DFT results

## InAl2N2As (P3m1), (11-20) facet, 5.2 Å thick film
DFT-PBEsol results
conduction band minimum below the vacuum level: 4.69 eV

## LiCaMg2 (P4/mmm), neutral interstitial B atom (B_{i}), periodic cell with 32 atoms
DFT-PBE results
largest host-atom relaxation distance: 0.075 Å

## W2MoS6, neutral vacancy on the W sublattice (V_{W}) (site 2 of 2) in a sheet, 27-site supercell, all Δμ = 0 relative to the elemental phases
revPBE results
remark: doubtful: it includes the strain energy of another functional's geometry
defect formation energy: 6.69 eV

## Ni2AlSb (Pmm2)
DFT-PBE results
volume per atom: 15.0 Å^3/atom

## AlB5N6 (Cm)
DFT-HSE06 results
calculated width of the largest electronic gap close to EF: 3.738 eV
calculated E_LUMO − E_HOMO: 3.738 eV

## GeSiO4 (P21/c), (010) surface, 4.4 Å film
DFT-PBE results
ionisation energy: 8.64 eV

## NbW (Cmmm), (010) facet, 9.1 Å thick film
PET-MAD-S 1.6 (machine-learned potential) results
specific surface energy: 2.81 J/m²

## CdZn5O6 (P3m1)
PBEsol0 results
calculated width of the largest electronic gap close to EF: 2.309 eV
calculated E_LUMO − E_HOMO: 2.309 eV

## Sn2Ge5Si5 (P3m1), neutral Si-on-Ge antisite (site 2 of 5), 36-atom cell
DFT-HSE06 results
calculated width of the largest electronic gap close to EF: 0.237 eV
calculated E_LUMO − E_HOMO: 0.237 eV

## PdPtSTe (R3m), isolated sheet, 2 ML
r2SCAN+D3(BJ) results
cleaving energy: 0.78 J/m²

## rock-salt PbTe (Fm-3m), (110) surface, 4.6 Å film
DFT-PBE results
remark: doubtful: it includes the strain energy of another functional's geometry
specific surface energy: 0.22 J/m²

## Li2Co3NbO8 (P63mc), neutral vacancy on the Li sublattice (V_{Li}) (site 1 of 2), periodic cell with 28 atoms
DFT-PBE results
remark: doubtful
total spin moment per cell: 0.490 Bohr magnetons
highest spin magnetic moment among all atomic sites: 0.140 Bohr magnetons

## SnSi2Ge3 (P3m1), (11-20) facet, 6.1 Å slab, dangling bonds saturated with H
DFT (LDA) results
remark: doubtful: it includes the strain energy of another functional's geometry
E_surf with the bulk solid and H2 molecules as reference states: 0.066 J/m²

## SrMgHfTiO6 (Pmm2)
rVV10 results
calculated VBM–CBM gap: 2.66 eV

## BiSbSTe2 (R3m), isolated sheet, 1L
r2SCAN+D3(BJ) results
remark: doubtful: it includes the strain energy of another functional's geometry
formation energy: -0.22 eV atom⁻¹

## RuB2-type osmium diboride, (100) facet, 8.6 Å thick film
PET-OMAD-S (machine-learned potential) results
specific surface energy: 2.72 J/m²

## Y3I2Cl, sheet
DFT-PBEsol results
workfunction: 4.46 eV

## Sr2ZnMoO6 (I4/m), neutral Sr vacancy, 30-atom cell
DFT-HSE06 results
calculated width of the largest electronic gap close to EF: 2.352 eV
calculated E_LUMO − E_HOMO: 0.942 eV
total spin moment per cell: 2 Bohr magnetons
highest spin magnetic moment among all atomic sites: 0.669 Bohr magnetons
observed: undoped Sr2ZnMoO6 (I4/m): band gap 2.7 eV (powder, diffuse reflectance)

## tetragonal WSi2 (I4/mmm), (001) surface, 11.7 Å film
DFT-PBEsol results
specific surface energy: 2.83 J/m²

## rocksalt indium nitride (Fm-3m), (001) facet, 7.1 Å thick film
DFT-PBE results
workfunction: 4.32 eV

## PdAg2 (C2/m), (100) surface, 4.6 Å film
SevenNet-0 (machine-learned potential) results
specific surface energy: 1.03 J/m²

## MgTe (magnesium telluride) (P63mc), (10-10) facet, 7.9 Å thick film
PBE+D3 results
calculated VBM–CBM gap: 2.00 eV
observed: bulk MgTe (phase not stated): band gap 3.49 eV

## CuPt-ordered Ga2AsSb (R3m), (11-20) surface, 6.2 Å film
DFT-PBEsol results
specific surface energy: 0.60 J/m²

## YTaBr3Cl5 (P1)
SevenNet-l3i5+D3(BJ) (machine-learned potential) results
shear modulus (VRH average): 4.79 GPa
VRH Young's modulus: 12.60 GPa
highest zone-center phonon frequency of the computed cell: 402.2 cm⁻¹
E_mix (ref. YTaCl8 and YTaBr8, both P2): -9.929 meV atom⁻¹
Poisson's ratio (Voigt–Reuss–Hill average): 0.315